Calculated properties

Crystal & Symmetry & Case & Functional & Remark & Result & measured \\
\hline
Ti4C5 & I4/m, no. 87 & in the Ti4O5 lattice & GFN1-xTB (tight binding) & - & lowest zone-center optical phonon frequency (negative if imaginary) 242.9 1/cm & - \\
Zr4InAl & P-6m2 & - & DFT-LDA & - & calculated electronic band gap 0.00 eV & - \\
TaAs & P-62m & - & HSE06 hybrid DFT & without LO-TO splitting & top zone-centre optical mode 288 1/cm & TaAs (I41md): highest zone-centre phonon = 261 cm⁻¹ (at room temperature, by polarised Raman scattering, on a single crystal) \\
Ca2MnO3 & Immm, no. 71 & - & r2SCAN+rVV10 & - & total magnetic moment per atom 0.57 μB per atom & - \\
W6MoRh & Cmmm, no. 65 & - & r2SCAN meta-GGA & - & formation enthalpy 0.11 eV atom⁻¹ & - \\
VRu3 & Pm-3m, no. 221 & - & r2SCAN meta-GGA & - & calculated density 10.93 g cm⁻³; mean distance to the closest neighbouring atom 2.669 Å; lattice constant a 3.775 Å; mean bond length between the Ru site and its 12 nearest neighbours 2.669 Å & - \\
MgZnO2 & P4/nmm, no. 129 & -3% (001) biaxial strain, out-of-plane dimension fixed & rigid-ion Morse (force field) & - & strain energy per atom 25.18 meV/atom; average in-plane normal stress (+ tensile, − compressive) -16.00 GPa & - \\
Hg2Mg3S3Te2 & R3m & - & HSE06 hybrid DFT & - & volume per atom 27.8 Å³/atom & - \\
Mg2NbPb & C2/m, no. 12 & - & HSE06 hybrid DFT & - & volume per atom 20.2 Å³/atom & - \\
CaInVF6 & P312, no. 149 & - & GGA-PBEsol & - & lowest zone-center optical phonon frequency (negative if imaginary) 50.09 1/cm & - \\
GeSiC2 & P-6m2, no. 187 & - & r2SCAN+D3(BJ) & doubtful: two programs disagree under rev-vdW-DF2 & c-axis κ_lat at 300 K 2.119 W/(m K) & - \\
TaSb4 & C2/c, no. 15 & in the VSb4 lattice & HISS & doubtful: it relaxed to a cell whose proportions differ from the given one's by over 8% & density of electronic states g(E) within roughly 0.2 eV on either side of the Fermi level 0.418 states/eV per atom & - \\
TiTe2 & P6_3mc, no. 186 & (0001) biaxial strain, ε = +4.5% & N12-SX & - & calculated electronic band gap 0.00 eV & unstrained TiTe2 (P-3m1): band gap = 0 eV (metallic, no gap) \\
PdAuNiSn2 & P3m1 & +1% biaxial strain in the (10-10) plane & GGA-PBEsol & - & density of electronic states g(E) within roughly 0.2 eV on either side of the Fermi level 0.404 states/eV per atom; strain energy per atom 1.282 meV/atom; average in-plane normal stress (+ tensile, − compressive) 1.269 GPa & - \\
HfO2 & C2/m, no. 12 & - & vdW-DF-cx & - & calculated minimum direct band gap 4.886 eV & HfO2 (monoclinic, P21/c): smallest direct gap = 5.61 eV (powder, 300 K, diffuse reflectance) \\
Mg2SnO4 & Cmc2_1, no. 36 & - & MACE-MPA-0+D3(BJ) (machine-learned potential) & - & volume per atom 10.7 Å³/atom & - \\
Ba4Se3Te & I4/mmm, no. 139 & - & r2SCAN+D3(BJ) & - & lowest zone-center optical phonon frequency (negative if imaginary) 48.94 1/cm; direction-averaged optical dielectric constant 4.953; isotropically averaged refractive index n(λ → ∞) 2.225; birefringence (n_e − n_o) 0.000 & - \\
Ir2Si & Fm-3m, no. 225 & - & DFT-LDA & - & lowest zone-center optical phonon frequency (negative if imaginary) 162.6 1/cm & - \\
Al3AsSb2 & P3m1, no. 156 & - & PET-OMat-S (machine-learned potential) & - & compression modulus 53 GPa & - \\
HfGeO4 & C2/m, no. 12 & - & r2SCAN meta-GGA & - & calculated minimum direct band gap 4.528 eV & - \\
Ta2Pd3RhAl2 & I4mm, no. 107 & - & GGA-PBEsol & - & compression modulus 211 GPa & - \\
CuNi2Al3 & P4/mmm, no. 123 & - & r2SCAN+rVV10 & doubtful: it includes the strain energy of another functional's geometry & formation enthalpy -0.55 eV atom⁻¹ & - \\
monoclinic Ag2CO3 & - & - & DFT-LDA & - & calculated electronic band gap 0.39 eV & band gap = 2.5 eV (monoclinic) \\
ZrTi2CuIn2 & I4/mmm & - & GGA-PBEsol & - & density of electronic states g(E) within roughly 0.4 eV on either side of the Fermi level 0.944 states/eV per atom; Hill shear modulus 52.21 GPa; E_Hill 136.0 GPa; elastic stiffness c11 170.2 GPa; elastic stiffness c12 78.37 GPa; elastic stiffness c13 92.07 GPa & - \\
BaAgC2 & P4/mmm, no. 123 & - & HSE06 hybrid DFT & - & density of electronic states g(E) within roughly 0.2 eV on either side of the Fermi level 0.931 states/eV per atom & - \\
V2SiSb3 & P-4m2, no. 115 & in the Ti2SiSb3 lattice & r2SCAN meta-GGA & - & calculated electronic band gap 0.00 eV & - \\
BaNi2Si2 & C2/m & - & r2SCAN meta-GGA & - & λ_e-ph 0.260; electronic MFP λ_e (T = 300 K) 8.242 nm & - \\
La2LuAlO6 & R-3, no. 148 & - & GGA-PBEsol & - & elastic stiffness c33 267.6 GPa; elastic stiffness c44 27.09 GPa; ν_VRH 0.399; v_L (polycrystal) 5.293 km s⁻¹; polycrystalline transverse sound velocity 2.173 km s⁻¹; elastic-constant Debye temperature T_D 314.9 K & - \\
Sc2N & R-3m, no. 166 & - & rMS-RPBEl & - & volume per atom 16.5 Å³/atom & - \\
MgCdZnO3 & P3m1, no. 156 & (0001) biaxial strain, ε = -0.5% & GGA-PBEsol & - & strain energy per atom 0.357 meV/atom; average in-plane normal stress (+ tensile, − compressive) -0.944 GPa & - \\
Cs2TaOCl5 & I4mm, no. 107 & - & DFT-LDA & - & direction-averaged optical dielectric constant 2.936; isotropically averaged refractive index n(λ → ∞) 1.714; birefringence (n_e − n_o) -0.058 & - \\
Ti3Nb2Au & P4/mmm & - & GGA-PBEsol & - & calculated density 8.753 g cm⁻³; mean distance to the closest neighbouring atom 2.771 Å; lattice constant a 3.242 Å; cell parameter along the c axis 9.501 Å; mean bond length between the Au site and its 8 nearest neighbours 2.807 Å & - \\